DFT results

crystal & space group & theory & volume [Å³ per atom] & experiment \\
\hline
magnesium silicon arsenide (MgSiAs2) & P4_12_12, tetragonal & r2SCAN & 24.4 & - \\
Li3 Mn3 Sn2 & Pn-3m, cubic & r2SCAN & 17.2 & - \\
Ag1 Cd2 Ga1 Po4 & Pmn2_1, orthorhombic & r2SCAN & 36.2 & - \\
Co3 Hf1 & R-3m, rhombohedral & r2SCAN & 13.0 & - \\
Ge1 Hf1 O6 Sn1 & Pna2_1, orthorhombic & r2SCAN & 11.0 & - \\
iron trifluoride (FeF3) & P6_322, hexagonal & r²SCAN+U & 11.8 & FeF3 (R-3c): volume = 12.98 Å³/atom (diffraction) \\
ZnAlSbTe & Pca21 & r2SCAN & 29.0 & - \\
indium disilicate (In2Si2O7) & P4_12_12, tetragonal & r2SCAN & 11.2 & In2Si2O7 (C2/m): volume = 11.89 Å³/atom (300 K, diffraction) \\
antimony(III) phosphate (SbPO4) & I4_1/amd, tetragonal & r2SCAN & 12.5 & - \\
Mg3Ga2P4 & I-42m & r2SCAN & 21.2 & - \\
Ba4Zr3TiO12 & P4/mmm & r2SCAN & 14.4 & - \\
B4 Hf1 N4 Ti5 & R-3m, rhombohedral & r2SCAN & 9.4 & - \\
Ga13O2N11 & I-4m2 & PBEsol & 11.7 & - \\
Cd1 Hg1 P4 & Pc, monoclinic & r2SCAN & 23.2 & - \\
PbBi2Se4 & R-3m & r²SCAN+rVV10 & 29.0 & - \\
Sc3C4 & P4/mmm & r2SCAN & 12.1 & - \\
Ca1 O3 Tl4 & C2/m, monoclinic & r2SCAN & 21.6 & - \\
Al1 In7 O12 & P4_2/nmc, tetragonal & r2SCAN & 12.7 & - \\
Cu3Ti3O8 & C2/m & r²SCAN+U & 11.1 & - \\
TaSi2 & I4/mmm & r2SCAN & 14.5 & TaSi2 (P6422): volume = 14.47 Å³/atom (diffraction) \\
As1 Ba2 O12 Rb3 W2 & P1, triclinic & r²SCAN0 & 20.5 & - \\
Co7 Mn1 & Fm-3m, cubic & r2SCAN & 11.2 & - \\
Ir2Sb3 & P63/mmc & PBEsol & 21.0 & - \\
N6 Ti5 Zr1 & C2/m, monoclinic & r2SCAN & 9.9 & - \\